| formula | space group | method | volume [Å³ per atom] | expt. |
|---|---|---|---|---|
| Rb3YNb2O8 | P-3m1 | r2SCAN meta-GGA | 19 | - |
| NpNaI6 | R-3 | r2SCAN+rVV10 | 41 | - |
| Fe2Cu2Ge4O13 | P2_1/m | r2SCAN+U | 12 | volume = 11.82 Å³/atom (130 K, diffraction) |
| Na2ZnGeS4 | I-4 | r2SCAN meta-GGA | 23 | - |
| Al4IrRh2Ni | R-3m | r2SCAN meta-GGA | 13 | - |
| LiLaIn2Cl6 | C2/m | r2SCAN+rVV10 | 28 | - |
| PuNiKBr6 | P-31c | r2SCAN+U | 35 | - |
| Sn2Co3Y | P6/mmm | r2SCAN meta-GGA | 18 | - |
| C6H12CaMnO12 | C2/c | r2SCAN+U+rVV10 | 9 | - |
| Bi4ZrScY2 | P2/m | r2SCAN+rVV10 | 29 | - |
| ZnAuIrHf | I-4m2 | r2SCAN meta-GGA | 16 | - |
| Ga2Zn4Y3 | C2/m | r2SCAN meta-GGA | 20 | - |
| Al4Ru5Mn | P4/mmm | r2SCAN meta-GGA | 13 | - |
| Au2Pd3Mg | Cmmm | r2SCAN meta-GGA | 16 | - |
| SnTl2La | P4/mmm | r2SCAN meta-GGA | 29 | - |
| Re4Si7 | Cm | r2SCAN meta-GGA | 14 | - |
| LaCuS2 | Pnma | r2SCAN meta-GGA | 23 | LaCuS2 (P21/c): volume = 20.86 Å³/atom (diffraction) |
| AgIn4Ga2 | Cc | r2SCAN meta-GGA | 24 | - |
| SrF | Fddd | r2SCAN meta-GGA | 26 | - |
| Fe4HfGe6 | I-42m | r2SCAN meta-GGA | 15 | - |
| ZrO5Se | C2/c | r2SCAN meta-GGA | 15 | - |
| Ni2CoSe4 | Imma | r2SCAN meta-GGA | 17 | - |
| Y2Pt3P | Fmmm | r2SCAN meta-GGA | 20 | - |
| KInPuCl5 | P-1 | r2SCAN+rVV10 | 31 | - |
| MgMn4Rh5 | P4/mmm | r2SCAN meta-GGA | 14 | - |
| La2Ru | P42/mnm | r2SCAN meta-GGA | 32 | - |
| In3AgLa12 | P4/mmm | r2SCAN meta-GGA | 32 | - |
| AlLuSi | Cmcm | r2SCAN meta-GGA | 18 | - |
| Rb2AsF6Br | C2/m | r2SCAN meta-GGA | 21 | - |
| FeLuCsO3 | Cmcm | r2SCAN+U | 18 | - |
| Zn2Au4ZrSc2 | Amm2 | r2SCAN meta-GGA | 18 | - |
| ZnAg14Si | Amm2 | r2SCAN meta-GGA | 17 | - |